First-principles data

[LDA] Hf2CrNi (P4/mmm), on the lattice of Hf2CrPt (remark: doubtful): net magnetization = 0.23 μB per atom
[HSE06] cubic perovskite SrFeO3 (Pm-3m), +1% biaxial strain in the (001) plane: net magnetization = 0.80 μB per atom [experimental value: unstrained SrFeO3 (Pm-3m): saturation moment per atom = 0.7 μB (in a saturating field, 4 K, pulsed-field magnetization along [111])]
[r2SCAN] Cr5Mo4Fe (P4/mmm) (remark: doubtful): net magnetization = 0.42 μB per atom
[BEEF-vdW] Al2Co5Ni (I4/mmm), on the lattice of Fe2Co5Ni: net magnetization = 0.84 μB per atom